First-principles data

At the DFT-LDA level, α-tungsten trioxide (space group P4/nmm) (remark: doubtful) shows a hole mass (harmonic mean over directions) of 1.523 m_e.
According to optB88-vdW, RbHgBr3 (space group Pm-3m) has a Poisson's ratio (Hill average) of 0.345, a longitudinal speed of sound in a polycrystal of 3.004 km/s, a transverse speed of sound in a polycrystal of 1.461 km/s and an elastic Debye temperature of 149.7 K.
At the HSE level, Rb2LiCrI6 (space group P-3m1) shows a magnetic moment of 0.3 μB per atom.
At the MACE-MPA-0 (machine-learned potential) level, Pb3Hg2Se5 (space group R-3m) shows an elastic constant C11 of 56.50 GPa, an elastic constant C12 of 49.53 GPa, an elastic constant C13 of 37.88 GPa, an elastic constant C33 of 70.11 GPa and an elastic constant C44 of -0.19 GPa.
Experimentally, unstrained Fe3Ge (P63/mmc) has a volume of 12.21 Å³/atom (diffraction). According to SevenNet-0 (machine-learned potential), D019 Fe3Ge (-2.4% (0001) biaxial strain) has a volume of 12 Å³ per atom.
At the rVV10 level, C44H34N2Se6 (space group P-1) (remark: without LO-TO splitting) shows a highest zone-center phonon of 3164 cm⁻¹.
At the OFR2 level, Ti2Pt3S3Se7 (space group P3m1) shows a calculated band gap of 0.0 eV.
Measurements on unstrained Nb2CS2 (R-3m) find a volume of 15.76 Å³/atom (diffraction). At the r2SCAN+D3(BJ) level, Nb2CS2 (space group R-3m) ([11-20] axis strained uniaxially by +1.6%) shows a volume of 16 Å³ per atom.
According to GGA-PBEsol, ScHf4Tl5 (space group P4/mmm) has a volume of 22 Å³ per atom.
According to HSE, MoNbAs3 (space group C2/m) (-2.4% biaxial (100) strain at constant perpendicular cell length) has a calculated band gap of 0.0 eV.
At the WC level, CaSn2Te3 (space group Immm) shows an electron effective mass of 0.13 electron masses.
At the MACE-MPA-0 (machine-learned potential) level, Nb4VC4 (space group I4/m) shows a formation energy of -0.6 eV per atom.